{"compound": "KAgAlF5", "space_group": "Pmmm", "method": "PBE", "remark": "doubtful", "hole mass (harmonic mean over directions) [m_e]": 5.046}
{"compound": "ZrTiN2Cl2", "space_group": "P2/m", "system": "freestanding sheet, 1 layer", "method": "PBE+D3(BJ)", "cleavage energy [J/m2]": 0.3}
{"compound": "TaMo3N4", "space_group": "P-3m1", "system": "(10-10) surface, 9.9 Å film", "method": "PBEsol", "density of states within about 0.2 eV of the Fermi level [states/eV per atom]": 0.494}
{"compound": "MnP-type NiSi", "space_group": "Pnma", "system": "(100) surface, 5.1 Å film", "method": "PBE", "remark": "doubtful: it includes the strain energy of another functional's geometry", "surface energy [J/m2]": 2.2}
{"compound": "WMoS4", "space_group": "Pmma", "system": "molybdenum-site indium (In_Mo), 1 in 4", "method": "PBE+D3(BJ)", "substitution energy [eV]": 5.6}
{"compound": "Ge7Si", "space_group": "R3m", "system": "neutral missing germanium atom (v_Ge) (site 2 of 7), 32-atom cell, Ge-rich", "method": "optB88-vdW", "remark": "doubtful: it includes the strain energy of another functional's geometry", "formation energy [eV]": 1.6}
{"compound": "Si5C3", "space_group": "P-43m", "system": "Mn substituting for Si (next to 4 Si), 1 in 20", "method": "LAK", "remark": "doubtful: it includes the strain energy of another functional's geometry", "substitution energy [eV]": 2.9}
{"compound": "TiSnSe4", "space_group": "P-3m1", "system": "selenium-site bismuth (Bi_Se) (next to 3 Sn), 6.25% Bi", "method": "PBE+D3(BJ)", "lattice constant a [Å]": 3.656, "lattice constant c [Å]": 12.09, "mean distance from the doped site to its 3 nearest neighbours [Å]": 3.081, "change in volume per atom [%]": 0.994}
{"compound": "TiNbCo4", "space_group": "F-43m", "system": "neutral H interstitial, 24-atom cell", "method": "r²SCAN", "density of states within about 0.4 eV of the Fermi level [states/eV per atom]": 1.139, "spin polarisation near the Fermi level [%]": 2.32, "largest spin moment on one atom [μB]": 1.549}
{"compound": "TiO2(B)", "space_group": "C2/m", "system": "(001) surface, 19.0 Å film", "method": "LDA", "ionization energy [eV]": 7.3, "lab value": "TiO2 (P42/mnm): ionisation energy = 7.57 eV (single crystal, (001) face, UPS work function plus XPS valence-band edge)"}
{"compound": "rutile VO2", "system": "(100) surface, 11.4 Å film", "method": "PBEsol", "remark": "doubtful", "surface energy [J/m2]": 0.7}
{"compound": "Hf2SSe3", "space_group": "Pm", "system": "selenium-site tellurium (Te_Se) (site 1 of 3), 1 in 12", "method": "r2SCAN+D3(BJ)", "lattice constant a [Å]": 6.212, "lattice constant b [Å]": 3.726, "lattice constant c [Å]": 6.452, "mean distance from the doped site to its 3 nearest neighbours [Å]": 2.869, "change in volume per atom [%]": 1.942}
{"compound": "α-Al2O3", "method": "PBE", "calculated band gap [eV]": 5.9, "lab value": "band gap = 8.8 eV (α (sapphire))"}
{"compound": "Pb4SnSe5", "space_group": "R-3m", "system": "(11-20) surface, 8.6 Å film", "method": "PBEsol", "electron affinity [eV]": 3.8}
{"compound": "graphite (C)", "space_group": "P63/mmc", "system": "neutral C vacancy (site 1 of 2), 36-atom cell, from the pure elements", "method": "rev-vdW-DF2", "formation energy [eV]": 7.8}
{"compound": "WP", "space_group": "P-6m2", "system": "(11-20) surface, 6.4 Å film", "method": "PET-OMAD-S (machine-learned potential)", "surface energy [J/m2]": 2.5}